DFT results

TiSiC2 [#156] / MACE-MPA-0+D3(BJ) (machine-learned potential) / G_VRH: 72.41 GPa / Young's modulus E in the Hill approximation: 193.1 GPa / elastic stiffness coefficient c11: 329.7 GPa / elastic stiffness coefficient c12: 147.9 GPa / elastic stiffness coefficient c13: 108.1 GPa / elastic stiffness coefficient c33: 351.2 GPa
NaInS2 [#166], selenium-on-sulfur substitution (Se_S), 1 in 14 / DFT-PBE (remark: doubtful: it includes the strain energy of another functional's geometry) / energy of substitution: 0.21 eV
In5P3Bi2 [#119] / DFT-PBEsol (remark: doubtful) / density of states within about 0.2 eV of the Fermi energy: 0.038 states/eV per atom
ScSbSe2Te [#160] / DFT-HSE06 / theoretical energy band gap: 1.00 eV
AlSiGeTaO8 [#119] / DFT (LDA) / E_form: -2.87 eV per atom
alpha-quartz BeF2 [P3121], (0001) surface, 10.4 Å film / DFT-PBEsol / surface energy per unit area: 0.88 J m-2
boron subarsenide (B6As), neutral missing arsenic atom (v_As), 56-atom cell, As-rich / revTPSS (remark: doubtful: it includes the strain energy of another functional's geometry) / energy of formation: 5.67 eV
TiCoPd3Si10 [#8], neutral missing silicon atom (v_Si) (site 5 of 10), 45-atom cell / DFT-PBE / density of states within about 0.4 eV of the Fermi energy: 0.422 states/eV per atom
Pt2Si [I4/mmm], (100) surface, 11.9 Å film / DFT-PBEsol (remark: doubtful: it includes the strain energy of another functional's geometry) / surface energy per unit area: 1.82 J m-2
InGa3N4 [Pc] / DFT-PBE / theoretical maximum gap around the Fermi energy: 0.948 eV / theoretical E_gap (HOMO-LUMO): 0.948 eV; vs experiment: In0.25Ga0.75N (alloy, wurtzite, P63mc): band gap = 2.71 eV (film, spectroscopic ellipsometry)
MnP-type NiSi [Pnma] / PET-OMat-S (machine-learned potential) / volume per atom: 12.1 Å^3/atom; vs experiment: volume = 12.09 Å³/atom (diffraction)
(11-20)-oriented α-NaAlO2 surface, 7.2 Å film / DFT-PBEsol / surface energy per unit area: 1.58 J m-2
(11-20)-oriented RuIrSi4 surface [#166], 7.6 Å film / PET-OMat-S (machine-learned potential) / surface energy per unit area: 1.27 J m-2
(11-20)-oriented hexagonal CdTe surface, 11.6 Å film / DFT-r2SCAN / EA: 3.82 eV; vs experiment: CdTe (F-43m): electron affinity = 4.28 eV (p-type)
CrAlB3 [Cm], (010) surface, 8.8 Å film / DFT-PBE (remark: doubtful) / work function Φ: 4.33 eV
(11-20)-oriented MgZn2Te3 surface [#156], 6.5 Å film / SevenNet-0 (machine-learned potential) / surface energy per unit area: 0.27 J m-2